{"compound": "graphite (C)", "space_group": "#194", "system": "isolated sheet, layer count 1", "method": "r²SCAN+rVV10", "remark": "doubtful", "work function [eV]": 4.33, "experiment": "C (P63/mmc): work function 4.8 eV (film, 7 layers, Kelvin probe force microscopy in ultra-high vacuum)"}
{"compound": "2H-CdI2", "system": "isolated sheet, 4 layers thick", "method": "HSEsol", "calculated E_g (direct) [eV]": 3.396, "experiment": "CdI2 (P63mc): smallest direct gap 3.8 eV (at an unstated temperature, by optical reflectivity, on a single crystal)"}